Simulation summary

Calculations on VWS3Se (space group P3m1, no. 156) with PBE+D3(BJ) yield a unit-cell edge length a of 3.182 angstrom, a unit-cell edge length c of 11.97 angstrom, a mass per unit volume of 6.483 g/cm³ and a nearest-neighbor distance averaged over all atoms of 2.397 angstrom. As measured, ZnCu (Pm-3m) has a = 2.958 Å and a density of 8.32 g/cm³ (zhanghengite, calculated from X-ray cell). With GGA-PBEsol, we obtain for β′-ZnCu a unit-cell edge length a of 2.913 angstrom, a mass per unit volume of 8.659 g/cm³ and a nearest-neighbor distance averaged over all atoms of 2.523 angstrom. With GGA-PBEsol, we obtain for Cd2MgSeTe2 (space group Cm, no. 8) (+1.5% axial strain in the [010] direction) a unit-cell edge length a of 14.81 angstrom, a unit cell dimension b of 4.554 angstrom, a unit-cell edge length c of 6.241 angstrom, a mass per unit volume of 5.072 g/cm³, a nearest-neighbor distance averaged over all atoms of 2.672 angstrom and a shortest Mg–neighbor distance in the first coordination shell of 2.563 angstrom. With GGA-PBE, we obtain for Ag2Au5 (space group R-3m, no. 166) (+0.75% (0001) biaxial strain) a unit-cell edge length a of 2.940 angstrom, a unit-cell edge length c of 50.50 angstrom, a mass per unit volume of 15.82 g/cm³, a nearest-neighbor distance averaged over all atoms of 2.931 angstrom, a shortest Au–neighbor distance in the first coordination shell of 2.924 angstrom and a maximum distance from Au to its first-shell neighbors of 2.963 angstrom.